ferroelectric LiNbO₃, at 4 GPa; GGA-PBE; hole conductivity effective mass (directional harmonic mean) 1.910 mₑ
Ni₂Ga₃ [P3̄m1, no. 164], +2% biaxial strain in the (0001) plane; r2SCAN meta-GGA (remark: doubtful); energy difference ΔE with respect to the unstrained lattice 9.420 meV per atom
Zr₂NbCN₂ [I4mm, no. 107]; PET-OMAD-S (machine-learned potential); c44 116.6 GPa; Voigt-Reuss-Hill Poisson ratio ν_VRH 0.253; speed of sound (longitudinal, polycrystalline) 7.672 km/s; polycrystalline shear wave velocity 4.409 km/s; elastic-constant Debye temperature T_D 643.5 K
double perovskite Ba2MgWO6 [Fm-3m], at 10 GPa; LDA (VWN); calculated band gap 2.92 eV
CuAu-ordered Ga₂PAs [P4̄m2, no. 115]; PBE+D3 (remark: doubtful); calculated band gap 1.00 eV; vs observed: Ga2PAs (alloy, F-43m): band gap = 2.0 eV (300 K)
TiWIrAl [F-43m]; LDA+SOC; calculated band gap 0.00 eV
beta-Sn, +2% biaxial strain in the (001) plane; r2SCAN meta-GGA; electronic DOS in a window of about ±0.2 eV centered on the Fermi energy 0.461 states/eV per atom; Fermi velocity averaged over the Fermi surface 13.14 10⁵ m/s; directionally averaged bare plasma frequency 9.002 eV; ħω_p,ab 9.306 eV; ω_p ∥ c 8.363 eV; (ρλ)_avg over directions 8.708 10⁻¹⁶ Ω m²
LaIr₃B₂ [P6/mmm, no. 191]; PET-MAD-S 1.6 (machine-learned potential); formation energy -0.71 eV per atom
GaAlSb₂ [P4̄m2, no. 115]; HSE06@PBE; calculated minimum direct energy gap 1.139 eV
fluorite-type SrCl₂, -3% uniaxial strain along [111]; HSE06@PBE; calculated minimum direct energy gap 6.844 eV; vs observed: unstrained SrCl2 (Fm-3m): band gap = 7.5 eV (Cl K and L2)
LaIrSi₃ [I4mm, no. 107]; GGA-PBE; calculated band gap 0.00 eV; vs observed: band gap = 0 eV (a metal, no gap)
Na₂IBr [P4/mmm, no. 123]; DFT-LDA; polycrystalline shear wave velocity 1.796 km/s; elastic-constant Debye temperature T_D 197.0 K
In₃P₂As [I4̄m2, no. 119]; GFN1-xTB (tight binding); volume per atom 27.0 Å^3/atom
wurtzite ZnS [P63mc], at 7.5 GPa; GGA-PBE; volume per atom 18.4 Å^3/atom; vs observed: ZnS (P63mc) at ambient pressure: volume = 19.81 Å³/atom (diffraction)
cubic ReO3 [Pm-3m]; GGA-PBEsol (remark: without LO-TO splitting); highest phonon wavenumber at q = 0 (without LO–TO splitting) 716 cm-1
Si₂N₂O [Cmc2₁, no. 36], at 1.5 GPa; DFT-LDA; volume per atom 11.6 Å^3/atom; vs observed: Si2N2O (Cmc21) at ambient pressure: volume = 11.76 Å³/atom (diffraction)